First-principles data

delafossite CuInO<sub>2</sub>, neutral Cu<sub>In</sub>, 28-atom supercell at -2% (0001) epitaxial strain
functional: GGA-PBE
total spin magnetic moment of the cell: 2 μ_B
max. atomic spin moment m<sub>s</sub>: 0.707 μ_B

Nb [Im-3m], (111) surface, 3.8 Å film
functional: GGA-PBE
average DOS within approximately ±0.2 eV of the Fermi level: 1.184 states/eV per atom

InGa2Sb3 [P3m1], neutral Sb vacancy (next to 3 Ga and 1 In), 24-atom cell
functional: GGA-PBE
average displacement of first-nearest-neighbor atoms away from the defect site: -0.248 Å
displacement d<sub>max</sub> of the most displaced host atom: 1.192 Å

TiP-type AsHf, (11-20) slab, 7.5 Å slab
functional: r²SCAN
remark: doubtful: it includes the strain energy of another functional's geometry
surface formation energy: 1.52 J/m²

zinc-blende BP [F-43m], neutral V<sub>P</sub>, 54-atom simulation cell
functional: HSE
remark: doubtful: the moment doesn't fit the electron count, so bands are partly filled on this k-mesh
calculated largest gap near E<sub>F</sub>: 0.587 eV
calculated energy of the lowest unoccupied state relative to the highest occupied state: 0.000 eV
total spin magnetic moment of the cell: 0.750 μ_B
max. atomic spin moment m<sub>s</sub>: 0.070 μ_B
observed: undoped BP (F-43m): band gap 2.0 eV (300 K)

2H-MoS2 [P63/mmc], neutral S vacancy, 24-atom cell
functional: rev-vdW-DF2
average displacement of first-nearest-neighbor atoms away from the defect site: -0.026 Å
displacement d<sub>max</sub> of the most displaced host atom: 0.038 Å

Ge3Si [P-3m1]
functional: HSE
calculated largest gap near E<sub>F</sub>: 0.805 eV
calculated energy of the lowest unoccupied state relative to the highest occupied state: 0.805 eV

O<sub>3</sub>TiV [R3c]
functional: GGA-PBE
calculated band-gap energy: 0.00 eV

Ge<sub>2</sub>N<sub>4</sub>Si [P2<sub>1</sub>/m], (010) slab, 7.6 Å slab
functional: WC
electron affinity χ: 4.94 eV

Rb2PtC2 [P-3m1], (11-20) surface, 11.0 Å film
functional: r²SCAN
average nearest-neighbour interatomic distance: 2.088 Å
slab thickness d between the centres of the outermost atoms: 8.248 Å
smallest interatomic separation: 1.269 Å

As<sub>2</sub>CuMnSr [I-4m2]
functional: GGA-PBEsol
net magnetization: 0.74 Bohr magnetons per atom

rock-salt CsCl [Fm-3m], S substituting for Cl, 1 in 16
functional: revPBE+D3(BJ)
total spin magnetic moment of the cell: 1 μ_B
max. atomic spin moment m<sub>s</sub>: 0.962 μ_B

corundum-type O<sub>3</sub>Ti<sub>2</sub>, (0001) slab, 7.0 Å slab
functional: DFT-LDA
remark: doubtful: it includes the strain energy of another functional's geometry
surface formation energy: 1.99 J/m²

CdCl2, neutral Cl vacancy in a sheet, 36-atom cell, Cd-rich
functional: GGA-PBEsol
E<sub>f</sub>: 1.68 eV

Ge<sub>2</sub>SSe [P2<sub>1</sub>/m], Al<sub>Ge</sub> (next to 2 S and 1 Se), substituted fraction x = 1/16
functional: rVV10
calculated largest gap near E<sub>F</sub>: 0.289 eV
calculated energy of the lowest unoccupied state relative to the highest occupied state: 0.191 eV
observed: undoped Ge2SSe (alloy, Pnma): band gap 1.38 eV (polarised absorption and photoreflectance)

wurtzite InN, (10-10) slab, 6.2 Å slab
functional: RPBE
electron affinity χ: 4.18 eV
observed: InN (P63mc): electron affinity 5.7 eV

ZrSi2-type HfSi<sub>2</sub>, (110) slab, 3.6 Å slab
functional: r²SCAN
electron work function: 3.21 eV
observed: HfSi2 (Cmcm): work function 4.51 eV (298 K)

As<sub>2</sub>BaNiRu [I-4m2], neutral V<sub>Ba</sub>, supercell size: 25 atoms, reference: pure elements
functional: GGA-PBEsol
E<sub>f</sub>: 2.37 eV

Ag<sub>2</sub>NiSn [P4/nmm], (100) slab, 4.2 Å slab
functional: GGA-PBE
electron work function: 4.25 eV

H<sub>4</sub>Li<sub>2</sub>Pt [I4/mmm]
functional: GGA-PBE
ω<sub>max</sub>(Γ) of the simulation cell: 2078 cm^-1

CdMg<sub>2</sub>O<sub>4</sub>Zn [P4/mmm], neutral Mg<sub>Cd</sub>, supercell size: 32 atoms, reference: pure elements
functional: GGA-PBE
E<sub>f</sub>: -4.40 eV

Mo<sub>2</sub>NbS<sub>8</sub>W [Pmm2], P<sub>S</sub> (site 4 of 4), substituted fraction x = 1/16
functional: PBE+D3(BJ)
substitution energy: 1.98 eV

KNaH2, (110) film, about 10 Å thick ({100} on the underlying cubic axes)
functional: DFT-LDA
electron affinity χ: 1.36 eV

As<sub>2</sub>In<sub>4</sub>PSb [Pmm2]
functional: MACE-MPA-0 (machine-learned potential)
Hill shear modulus: 20.17 GPa
isotropic Young's modulus in the Voigt–Reuss–Hill (VRH) scheme: 53.44 GPa
Poisson's ratio (Hill): 0.325
calculated Vickers hardness (empirical relation): 3.045 GPa
longitudinal sound velocity v<sub>l</sub> (polycrystalline): 3.858 km/s
speed of sound (shear waves, polycrystal): 1.965 km/s

fcc Ni
functional: GGA-PBE
net magnetization: 0.63 Bohr magnetons per atom
observed: saturation moment per atom 0.6 μB (bulk value)

CTe<sub>2</sub>Ti<sub>2</sub> [I4/mmm], sheet, layer count 1
functional: r²SCAN+rVV10
formation energy from the elements: -0.51 eV per atom

Si3C2Ge [Imm2]
functional: PBE+D3(BJ)
calculated band-gap energy: 0.00 eV

Br<sub>2</sub>Co, sheet
functional: WC
ionisation energy: 5.82 eV

HfO<sub>8</sub>Si<sub>2</sub>Zr [I-4m2], Ga<sub>Si</sub> (site 1 of 2), substituted fraction x = 1/6
functional: GGA-PBEsol
lattice constant a: 6.604 Å
c lattice constant: 6.063 Å
⟨d<sub>NN</sub>⟩ (dopant site, 4-fold coordination): 1.795 Å
per-atom volume change ΔV/V<sub>0</sub>: 1.947 %

D03 Mn<sub>3</sub>Si
functional: GGA-PBEsol
remark: doubtful
lattice constant a: 5.582 Å
ρ: 7.368 g/cc
average nearest-neighbour interatomic distance: 2.417 Å
smallest interatomic separation: 2.417 Å
observed: a = 5.726 Å (DO3, powder, X-ray diffraction), density 6.6 g/cm³ (cubic)

wolframite InTaO4 [P2/c], (001) surface, 5.2 Å film
functional: optB88-vdW
electron affinity χ: 4.23 eV

AuGeLa [P6<sub>3</sub>mc], neutral V<sub>La</sub>, supercell size: 24 atoms, reference: pure elements
functional: SevenNet-0 (machine-learned potential)
remark: doubtful
E<sub>f</sub>: 3.19 eV